[DFT-PBEsol] MnNiF4 in Cmmm, -1.6% uniaxial strain along [100]: calculated band gap = 0.53 eV
[RPBE] PZT 50/50 (Pb2ZrTiO6) in Amm2: calculated band gap = 2.37 eV
[hybrid DFT (HSE06)] Sb2Se2Te in R-3m: calculated band gap = 0.40 eV
[SCAN] GaAlNAs in Pmm2, -3% uniaxial strain along [001]: calculated band gap = 0.00 eV
[PW91] wurtzite magnesium selenide in P63mc: calculated band gap = 2.59 eV [experiment: MgSe (zinc blende, F-43m): band gap 4.05 eV (300 K)]
[DFT-PBE] HoCoCd2Ga3 in P-4m2, +3% biaxial strain parallel to (001): calculated band gap = 0.00 eV
[DFT-PBEsol] Y2Sc5AlN8 in P4/mmm (remark: doubtful: the gap is so narrow that the bands may be crossed or inverted): calculated band gap = 0.03 eV
[revPBE] Cd4SSeTe2 in P3m1: calculated band gap = 0.31 eV
[DFT-PBEsol] HgSiN2 in P3m1: calculated band gap = 0.00 eV
[PBEsol+D3(BJ)] Na8InHg3Pb4 in P-6m2, +3% biaxial strain in (0001), no Poisson relaxation: calculated band gap = 0.00 eV
[GW (G₀W₀@PBEsol)] Zn2SSe in P3m1: calculated band gap = 2.23 eV
[PBE+D3(BJ)] zinc diselenite (ZnSe2O5) in C2/c, lattice parameters set to CdSe2O5 values: calculated band gap = 2.91 eV
[DFT-PBE] silver copper sulfide (AgCuS) in Cmcm: calculated band gap = 0.25 eV [experiment: AgCuS (room-temperature orthorhombic (beta), Cmc21): band gap 0.9 eV (optical diffuse reflectance)]
[hybrid DFT (HSE06)] In3GaSbP3 in R3m, -1% biaxial strain parallel to (0001): calculated band gap = 0.85 eV
[rev-vdW-DF2] Ta4PI in P4mm: calculated band gap = 0.00 eV
[HSE06@PBE] alpha-germanium(IV) nitride: calculated band gap = 3.68 eV
[DFT-PBE] niobium diselenide (NbSe2), 2D sheet, strained +1.5% along both in-plane axes: calculated band gap = 0.00 eV
[DFT (LDA)] Hf3MoN4 in Pmn21, +1.6% [001] uniaxial strain: calculated band gap = 0.00 eV
[hybrid DFT (HSE06)] Al2SbAs in P3m1, lattice parameters set to Ga2SbAs values: calculated band gap = 0.94 eV
[HSE06@PBE] rubidium bromide (RbBr) in Pm-3m: calculated band gap = 5.65 eV [experiment: RbBr (Fm-3m): band gap 7.2 eV]
[DFT (LDA)] TaSnSe4 in P2/m, lattice parameters set to TaPtSe4 values: calculated band gap = 0.00 eV
[hybrid DFT (HSE06)] KAuBrI in R3m, under an applied pressure of 1.5 GPa: calculated band gap = 0.72 eV
[hybrid DFT (HSE06)] Sn3SSe2 in P-3m1 (remark: doubtful: the step to a band edge, which was taken from another method's bands, may not hold here): calculated band gap = 0.00 eV
[HSE06@PBE] Ga2AlSb3 in Imm2, -1% uniaxial strain along [100] (remark: doubtful: the k-mesh, or the interpolation on it, may be too coarse): calculated band gap = 1.20 eV
[HSE06@PBE] W2SSe3 in P3m1: calculated band gap = 1.22 eV
[AM05] TiGeSiO6 in P2, -1% biaxial strain parallel to (001): calculated band gap = 4.20 eV
[HSE06@PBE] MgTaNbO6 in P42nm: calculated band gap = 4.45 eV
[DFT-PBEsol] Co2PdFe in P21/m, -0.75% biaxial strain parallel to (001): calculated band gap = 0.00 eV
[RPBE] NiSi2 in Fm-3m, +1.2% uniaxial strain along [001]: calculated band gap = 0.00 eV
[HSE06+D3(BJ)] GeSi2O6 in C222: calculated band gap = 6.19 eV
[DFT (r2SCAN)] Pb3Si5 in Pmm2, +1% [100] uniaxial strain: calculated band gap = 0.00 eV
[GW (G₀W₀@PBE)] silicon carbide (SiC) in P3m1: calculated band gap = 1.29 eV [experiment: SiC (4H polytype, P63mc): band gap 3.26 eV]